DFT results

crystal, symmetry, system, method, remark, result, lab value
InCs₂F₅, "P4/mmm, tetragonal", (001)-plane biaxial strain: +0.75%, RS-DDH, -, calculated lowest direct bandgap 9.839 eV, -
HfOSe, "P4/nmm, tetragonal", (110)-plane biaxial strain: -2.25%, WC, -, calculated lowest direct bandgap 0.644 eV, -
InGeS₃, "C2/m, monoclinic", P = 1 GPa, GW (G0W0@HSE06), -, calculated lowest direct bandgap 2.401 eV, -
MgCdTe2, Amm2, -, HSE06, -, calculated lowest direct bandgap 2.182 eV; median optical transition energy 5.567 eV, -
double perovskite WCa₃O₆, -, uniaxial [100] strain of +1.2%, r²SCAN, -, calculated lowest direct bandgap 3.798 eV, -
O, "C2/m, monoclinic", P = 4.5 GPa, HSE06+D3(BJ), -, calculated lowest direct bandgap 1.865 eV, -
ordered Cs₀.₅K₂.₅P, "P3m1, trigonal", -, r²SCAN-L, -, calculated lowest direct bandgap 0.502 eV, -
C₄H₄Cl₂, "P1̄, triclinic", P = 6 GPa, GW (G0W0@HSE06), -, calculated lowest direct bandgap 4.347 eV, -
Cd₂RaP₂, "P3̄m1, trigonal", -, PBEsol, -, calculated lowest direct bandgap 0.557 eV, -
InB₃N₂P₂, "Pmm2, orthorhombic", "(010) plane strained biaxially by +3%, remaining dimensions unchanged", HSEsol, -, calculated lowest direct bandgap 0.799 eV; median optical transition energy 2.717 eV, -
ordered Al₂Zr₀.₅Ti₀.₅O₅, "Amm2, orthorhombic", -, HSE06, -, calculated lowest direct bandgap 5.026 eV, -
SbAlCl₆, "C2/m, monoclinic", -, DD-r²SCANH, -, calculated lowest direct bandgap 6.219 eV, -
ordered Cd₀.₄Zn₀.₆Se, "I4̄m2, tetragonal", -, evGW@r²SCAN, -, calculated lowest direct bandgap 2.054 eV, -
Pb₄GeS₂Se₃, "R3̄m, rhombohedral", -, r²SCAN, -, calculated lowest direct bandgap 0.533 eV, -
HgCd₂S₂Se, "Imm2, orthorhombic", -, LDA, doubtful: the gap is so narrow that the bands may be crossed or inverted, calculated lowest direct bandgap 0.059 eV, -
ordered Sr₀.₂₅Ca₀.₇₅O₃, "C2, monoclinic", -, vdW-DF3-opt2, -, calculated lowest direct bandgap 2.306 eV, -
ordered Sr₀.₅Ca₀.₅Ti₂O₅, "P1, triclinic", (100)-plane biaxial strain: -3%, MS-PBEl, -, calculated lowest direct bandgap 3.427 eV, -
Ga5P3Se3, Pmm2, -, B3PW91, -, calculated lowest direct bandgap 2.009 eV, -
WSSe, "R3m, rhombohedral", -, HSE06+D3(BJ), -, calculated lowest direct bandgap 2.389 eV, "WSSe (alloy, P63/mmc): optical gap 1.77 eV (1 layer, micro-photoluminescence peak)"
Cu₂GeSe₃, "Cmc2₁, orthorhombic", (010)-plane biaxial strain: -1.5%, HSE06, -, calculated lowest direct bandgap 0.999 eV; strain-induced change in total energy 3.625 meV per atom; avg. in-plane stress (+ = tension) -1.788 GPa, unstrained Cu2GeSe3 (Imm2): band gap 0.8 eV
Pt₂ZrSSe₅, "P3m1, trigonal", -, MN12-SX, -, calculated lowest direct bandgap 1.478 eV, -
NaGeSb, "P6₃mc, hexagonal", -, r²SCAN, -, calculated lowest direct bandgap 0.716 eV, -
TaSrH₇, "P2₁/m, monoclinic", -, PBEsol, -, calculated lowest direct bandgap 1.207 eV, -
CsTaCl6, R-3, -, WC, -, calculated lowest direct bandgap 2.588 eV, -